Computed values

Calculations on BiGa$_{24}$In$_8$P$_{31}$ (No. 8) with r2SCANh yield an average volume per atom of 22 Å³/atom.

Calculations on BiO$_5$As (No. 15) with r2SCAN+rVV10 yield an average volume per atom of 15 Å³/atom.

With r2SCAN+rVV10, we obtain for Ta$_9$Cu$_2$BiAg$_8$Cs$_{20}$Te$_{40}$ (No. 22) an average volume per atom of 40 Å³/atom.

Calculations on InHgPSe (No. 160) with r2SCAN+rVV10 yield an average volume per atom of 27 Å³/atom.

With r2SCAN, we obtain for zinc aluminum telluride (No. 31) an average volume per atom of 31 Å³/atom.

Calculations on VPo$_2$ (No. 12) with r2SCAN+rVV10 yield an average volume per atom of 28 Å³/atom.

Calculations on In$_5$Au$_6$GeSe$_{12}$ (No. 1) with r2SCAN yield an average volume per atom of 28 Å³/atom.

Calculations on AgPdTa (No. 129) with r2SCAN yield an average volume per atom of 17 Å³/atom.

With r2SCAN, we obtain for AuCu$_3$O$_4$ (No. 10) an average volume per atom of 12 Å³/atom.

With r2SCAN, we obtain for WCa$_7$O$_7$ (No. 129) an average volume per atom of 14 Å³/atom.

Calculations on LiLa3CdO6 (R-3c) with r2SCAN yield an average volume per atom of 14 Å³/atom.

Calculations on In$_3$Pt$_2$RuLa$_3$ (No. 189) with LDA yield an average volume per atom of 22 Å³/atom.

With r2SCAN+rVV10, we obtain for Cs2AuH2 (P4/mnc) an average volume per atom of 37 Å³/atom.

Calculations on InHf$_2$ (No. 194) with r2SCAN yield an average volume per atom of 23 Å³/atom.

Calculations on VBa$_3$O$_5$ (No. 130) with r2SCAN yield an average volume per atom of 18 Å³/atom.

With r2SCAN+U+rVV10, we obtain for alpha-CuV2O6 (P-1) an average volume per atom of 11 Å³/atom.

Calculations on Ca3Cr2Si3O12 (Ia-3d) with r2SCAN+U yield an average volume per atom of 11 Å³/atom. Measurements on it find a volume of 10.79 Å³/atom (diffraction).

Calculations on Ga$_6$Ag$_5$O$_{12}$ (No. 11) with r2SCAN yield an average volume per atom of 12 Å³/atom.

With PBEsol, we obtain for ZrSi2-type titanium digermanide an average volume per atom of 16 Å³/atom. When TiGe2 (Fddd) is measured, the volume is 15.97 Å³/atom (diffraction).

Calculations on Mn$_3$Li$_5$N$_3$ (No. 189) with r2SCAN yield an average volume per atom of 12 Å³/atom.

Calculations on Mo$_5$Bi$_2$O$_{18}$ (No. 5) with r2SCAN+rVV10 yield an average volume per atom of 15 Å³/atom.

With r2SCAN, we obtain for AuAg$_4$Pd$_4$ (No. 139) an average volume per atom of 16 Å³/atom.

Calculations on Sm$_{18}$Si$_4$As$_{17}$ (No. 166) with r2SCAN yield an average volume per atom of 26 Å³/atom.

Calculations on Ni8Ti7TaO24 (R3) with r2SCAN yield an average volume per atom of 10 Å³/atom.

Calculations on MoWMg$_2$N$_4$ (No. 187) with r2SCAN yield an average volume per atom of 10 Å³/atom.

Calculations on InAgTeSe (No. 24) with r2SCAN+rVV10 yield an average volume per atom of 30 Å³/atom.

With r2SCAN+rVV10, we obtain for inverse perovskite SnCa$_3$O an average volume per atom of 22 Å³/atom. When it is measured, the volume is 22.59 Å³/atom (diffraction).

With r2SCAN, we obtain for Pt$_2$Pd$_4$Ni (No. 139) an average volume per atom of 14 Å³/atom.

With PBEsol, we obtain for Y6Hf12Ga4N9 (C2/m) an average volume per atom of 16 Å³/atom.

Calculations on RuCu$_7$Bi$_7$KO$_8$Se$_8$ (No. 6) with r2SCAN yield an average volume per atom of 18 Å³/atom.

With r2SCAN+rVV10, we obtain for AlO6Sm3 (R-3) an average volume per atom of 14 Å³/atom.

With r2SCAN, we obtain for PbGaTlHf$_4$N$_2$ (No. 156) an average volume per atom of 18 Å³/atom.